Simulation summary

Calculations on Fe2CoNi (P4/mmm) (+1% biaxial strain in the (001) plane) with LDA yield a net magnetization of 1.9 Bohr magnetons per atom.
With LDA, we obtain for WHfV2O8 (Cmmm, orthorhombic) a net magnetization of 0.3 Bohr magnetons per atom.
Calculations on MnNi3Al2 (P4/mmm, tetragonal) (-2.25% [100] uniaxial strain) with r²SCAN yield a net magnetization of 0.8 Bohr magnetons per atom.
Calculations on Fe4SiO8 (P-1, triclinic) with PBE+U yield a net magnetization of 0.0 Bohr magnetons per atom.
Calculations on Co4TiSiO8 (P1, triclinic) with PBE+U yield a net magnetization of 0.0 Bohr magnetons per atom.
Calculations on Fe4Co5Pt (Cmmm, orthorhombic) (-0.5% [001] uniaxial strain) with PBEsol yield a net magnetization of 1.9 Bohr magnetons per atom.
Calculations on FeNiB2 (Amm2, orthorhombic) with r²SCAN yield a net magnetization of 0.4 Bohr magnetons per atom.
Calculations on cubic SrVO3 (biaxially strained by -0.5% in the (111) plane) with PBE yield a net magnetization of 0.0 Bohr magnetons per atom.
With PBE, we obtain for NbMoCo6 (P4/mmm) a net magnetization of 0.1 Bohr magnetons per atom.
Calculations on HfNbCrN3 (P3m1, trigonal) (-1% [0001] uniaxial strain) with PBE yield a net magnetization of 0.4 Bohr magnetons per atom.
With r²SCAN, we obtain for Na4FeF7 (F-43m, cubic) a net magnetization of 0.4 Bohr magnetons per atom.
With PBE, we obtain for CoCu3 (Cmmm, orthorhombic) (+1% [100] uniaxial strain) a net magnetization of 0.3 Bohr magnetons per atom.
With r²SCAN, we obtain for PdFe (R-3m, rhombohedral) a net magnetization of 1.7 Bohr magnetons per atom. In experiments on PdFe (alloy, Fm-3m), the saturation moment per atom is 1.685 μB (magnetic induction).
Calculations on stannite Cu2MnSnS4 (I-42m) (+1.5% uniaxial strain along [100]) with r2SCAN+rVV10 yield a net magnetization of 0.6 Bohr magnetons per atom. When unstrained Cu2MnSnS4 (I-42m) is measured, the saturation moment per atom is 0.5875 μB (in a saturating field, 1.4 K, vibrating-sample magnetometry).
Calculations on CoFe (Cmmm) (+4.5% uniaxial strain along [100]) with PBEsol yield a net magnetization of 2.2 Bohr magnetons per atom. In the lab, unstrained Fe0.5Co0.5 (Pm-3m) shows a saturation moment per atom of 2.42 μB (magnetization).
With LDA, we obtain for cubic RbMnF3 (remark: not the ground state) a net magnetization of 1.0 Bohr magnetons per atom.